First-principles data

Formula  Space group  System  measured  Theory  Theoretical lowest direct bandgap [eV]
Cu$_3$N (copper nitride)  Pm-3m, #221  -  Cu3N (cubic anti-ReO3, Pm-3m): smallest direct gap 1.68 eV (film, 300 K, FTIR transmission and reflection)  optB86b-vdW  0.74
orthorhombic bismuth niobate  -  -  BiNbO4 (P-1): band gap 3.36 eV (powder, diffuse reflectance)  HSE06+D3  4.45
seligmannite PbCuAsS$_3$  -  geometry: r2SCAN  band gap 1.33 eV (295 K)  r²SCAN0  2.57
Cs$_2$AgVS$_4$  Fddd, #70  at the r2SCAN+rVV10 geometry  -  evGW0  3.47
cadmium chromium sulfide thiospinel  -  -  -  HSEsol  1.92
Mn$_2$ZnAs$_2$  P-3m1, #164  geometry: r2SCAN  -  CAM-B3LYP  3.66
LiEuPSe$_4$  Ama2, #40  -  optical gap 2.0 eV (at an unstated temperature)  r²SCANh  1.01
PbCl2-type stannous chloride  -  -  band gap 3.9 eV  revPBE+D3  3.40